crystal & space group & system & functional & remark & result & expt. \\
\hline
Sc3AgGa2 & P-3m1 & (01-13) surface & r²SCAN & - & work function 3.83 eV & - \\
chalcopyrite silver gallium telluride & - & - & Boltzmann equation in r²SCAN+rVV10 & - & share of the lattice thermal conductivity that is tunnelling between modes at 300 K by the Boltzmann equation in r2SCAN 5.75 %; ratio of the best direction's lattice thermal conductivity to the worst's at 300 K by the Boltzmann equation in r2SCAN 1.04; lattice thermal conductivity in its worst direction at 300 K by the Boltzmann equation in r2SCAN 1.53 W/(m K); mean width of the phonons, as a share of their frequency, at 300 K by the Boltzmann equation in r2SCAN 3.32 %; mean lattice thermal conductivity at 300 K by the Boltzmann equation in r2SCAN 1.57 W/(m K) & thermal conductivity = 1 W/(m K) (chalcopyrite, 300 K) \\
Mg4Sb2O9 & No. 165 & - & HSE & - & calculated least direct gap 4.97 eV; calculated band gap with spin-orbit coupling 4.93 eV; density 5.00 g/cm³; energy above competing phases -15 meV/atom & - \\
LiNb2O5 & No. 14 & - & HSE06, on the structure from r²SCANh, of the electrons alone, at long wavelengths & - & refractive index in HSE06 2.654; birefringence in HSE06 0.766 & - \\
Y2HgO4 & No. 164 & - & r²SCAN & - & volume 15.8 Å³/atom & - \\
BeSnAsP & No. 9 & - & r²SCAN & - & volume 21.0 Å³/atom & - \\
HfNi2 & No. 139 & - & r²SCAN & - & density 11.88 g/cm³; energy above competing phases 124 meV/atom; cohesive energy 5.62 eV/atom; states at Fermi level 0.78 per eV per atom & - \\
rhombohedral β-copper thiocyanate & - & - & r²SCAN+rVV10 with independent particles and HSE06's gap & - & Abbe number 15.9; spread of the onset of absorption between polarisations 0.61 eV; electronic permittivity by independent particles 4.64; limiting solar efficiency of a film 500 nm thick 0.2 %; absorption coefficient at 589 nm 0.00 per μm & - \\
SbP3O9 & No. 9 & - & r²SCAN & - & bulk modulus 44 GPa & - \\
Cu2HgGeTe4 & No. 82 & - & HSE & - & calculated band gap 0.36 eV & - \\
strontium metavanadate & No. 62 & - & r²SCAN+U & - & density 4.22 g/cm³; energy above competing phases -5 meV/atom & - \\
(1 1 2)-oriented HfIrAl5 surface & No. 123 & - & r²SCAN & - & surface energy 1.47 J/m2 & - \\
BiOF & Pbcm & - & r²SCAN with independent particles and HSE06's gap, where absorption reaches 1 per μm & 0.64 eV above the gap & photon energy at which absorption reaches 1 per μm 5.06 eV & - \\
Mo3Zn2N & No. 213 & - & HSE & - & magnetic moment 0.00 μB/atom & - \\
spinel magnesium orthogermanate & - & - & G0W0@r²SCAN (with r²SCAN's spin-orbit coupling added) & - & calculated least direct gap by G0W0 with spin-orbit coupling 6.55 eV; calculated excess of the least direct gap over the band gap by G0W0 with spin-orbit coupling 0.00 eV & - \\
MgAlCrS4 & No. 62 & - & HSE & - & calculated band gap 2.73 eV & - \\
GeVO4 & No. 141 & - & r²SCAN & - & density 5.05 g/cm³; energy above competing phases 303 meV/atom; cohesive energy 5.24 eV/atom & - \\
Ba3In2O6 & No. 139 & - & r²SCAN & - & density 6.40 g/cm³; energy above competing phases -16 meV/atom; cohesive energy 4.94 eV/atom & - \\
osarsite (OsAsS) & P21/c & (11-1) surface & r²SCAN+rVV10 & - & surface energy 1.83 J/m2 & - \\
Ag2GeTe3 & Cmc21 & - & r²SCAN & - & electron-phonon coupling λ with 0.1 holes per atom in r2SCAN 0.38; logarithmic mean energy of the phonons that couple with 0.1 holes per atom in r2SCAN 4.9 meV; superconducting temperature by anisotropic theory with 0.1 holes per atom in r2SCAN 0.1 K; superconducting temperature with 0.1 holes per atom in r2SCAN 0.1 K & - \\
Ca2AsI & No. 166 & - & HSE & - & lattice thermal conductivity in its best direction at 300 K by the Boltzmann equation in HSE06 2.11 W/(m K) & - \\
Sc4AlN3 & No. 194 & - & HSE & - & calculated band gap 0.00 eV & - \\
(1 1 0)-oriented α-PbO2-type stannic oxide surface & - & - & r²SCAN & - & ionization potential 7.47 eV & SnO2 (rutile, P42/mnm): ionisation energy = 8.5 eV \\
Ba3Zn2Ga4 & No. 187 & - & r²SCAN+rVV10 & - & density 5.38 g/cm³; energy above competing phases 28 meV/atom; cohesive energy 2.91 eV/atom; states at Fermi level 0.45 per eV per atom & - \\
Tm2MoO6 & No. 15 & - & HSE & - & formation energy -3.04 eV/atom & - \\
MnAu4 & I4/m & - & phonons alone in PBEsol, with the spins held in order, at 300 K & - & phonon-limited mean free path of electrons at 300 K 32.7 nm; phonon-limited resistivity at 300 K 4.14 μΩ cm & - \\
Hf4N & No. 221 & - & r²SCAN & - & shear modulus 86 GPa; Young's modulus 218 GPa & - \\
Rb2Te3O7 & No. 2 & - & r²SCAN & - & bulk modulus 21 GPa & - \\
Y2Ni12P7 & No. 174 & - & r²SCAN & - & formation energy -0.80 eV/atom & - \\
Nb2O2(Se2O5)(SeO3)2 & P1 & - & r²SCAN & - & electronic permittivity by r2SCAN 4.41 & - \\
copper antimony disulfide & No. 62 & - & HSE06+D3 & - & formation energy -0.33 eV/atom & formation enthalpy = -127 kJ/mol (at 298 K, by electromotive force measurements) \\
behierite (tantalum borate) & - & - & perturbation theory (r²SCAN) & - & electronic permittivity, as AMSET was given it 4.8 & - \\